| Formula | Symmetry | Theory | Refractive index at λ = 589 nm from the Bethe–Salpeter equation | expt. |
|---|---|---|---|---|
| PbSb2O6 | P-31m | HSE06+BSE | 2.151 | refractive index 2.092 (at 589 nm, in the basal plane, immersion in Cargille liquids) |